Computed values

[r2SCAN-L] orthorhombic Pd2Pt in Cmcm, orthorhombic: cell volume per atom = 15.4 Å³ per atom
[AM05] V3Ge in P4/mmm: cell volume per atom = 13.0 Å³ per atom [experiment: V3Ge (Pm-3n): volume = 13.61 Å³/atom (diffraction)]
[BEEF-vdW] hexagonal WHfN2 in P-6m2, hexagonal: cell volume per atom = 12.8 Å³ per atom
[SevenNet-l3i5 (machine-learned potential)] orthorhombic Bi4S3O4 in Amm2, orthorhombic: cell volume per atom = 18.8 Å³ per atom
[r²SCAN] Pd4AuSn in C2/m, +0.75% uniaxial strain along [001]: cell volume per atom = 16.1 Å³ per atom
[PET-OMAD-S (machine-learned potential)] trigonal YSc5N6 in P-3m1, trigonal: cell volume per atom = 11.6 Å³ per atom
[LDA] MgIn2SiN4 in I-42m: cell volume per atom = 12.7 Å³ per atom
[BLYP] hexagonal GaCdSc in P-6m2, hexagonal: cell volume per atom = 21.1 Å³ per atom
[WC] orthorhombic AlIn2PSb2 in Imm2, orthorhombic: cell volume per atom = 29.8 Å³ per atom
[HSE06+D3(BJ)] triclinic LiS8 in P-1, triclinic, P = 4.5 GPa: cell volume per atom = 17.4 Å³ per atom
[vdW-DF3-opt1] cubic PdYBa2O6 in Fm-3m, cubic: cell volume per atom = 14.4 Å³ per atom
[PBEsol] monoclinic Ag2Ba2O3 in C2/m, monoclinic: cell volume per atom = 22.1 Å³ per atom
[r2SCAN+SOC] tetragonal MoZr3 in P4/nmm, tetragonal: cell volume per atom = 21.0 Å³ per atom
[PET-MAD-S 1.6 (machine-learned potential)] TiMo2VSi4 in Pmm2: cell volume per atom = 14.1 Å³ per atom
[r²SCAN] CdHe2TiF6 in Fm-3m: cell volume per atom = 13.7 Å³ per atom
[r²SCAN] trigonal RhSrKF6 in P312, trigonal, +0.5% biaxial strain parallel to (11-20): cell volume per atom = 16.6 Å³ per atom
[LDA] tetragonal GaB4As4Sb in I-4, tetragonal: cell volume per atom = 15.6 Å³ per atom
[r2SCAN+D3(BJ)-ATM] rhombohedral SnSc2As in R-3m, rhombohedral: cell volume per atom = 22.4 Å³ per atom
[r2SCAN+rVV10] MgO2 in Pa-3, -3% biaxial strain in the (001) plane: cell volume per atom = 8.9 Å³ per atom
[PET-OMAD-S+D3(BJ) (machine-learned potential)] monoclinic ordered Sn0.5Si0.5Ge2N4 in Pm, monoclinic: cell volume per atom = 12.3 Å³ per atom
[r2SCAN+SOC] hexagonal Ba3NP in P63/mmc, hexagonal: cell volume per atom = 29.6 Å³ per atom
[HSE06] SnGe2SeTeS in Cm (remark: doubtful: it relaxed to a cell whose proportions differ from the given one's by over 8%): cell volume per atom = 26.0 Å³ per atom
[AM05] CdMoN2 in P63/mmc: cell volume per atom = 11.2 Å³ per atom
[BEEF-vdW] monoclinic PtSn2HfS8 in C2/m, monoclinic, -3% biaxial strain parallel to (100): cell volume per atom = 22.6 Å³ per atom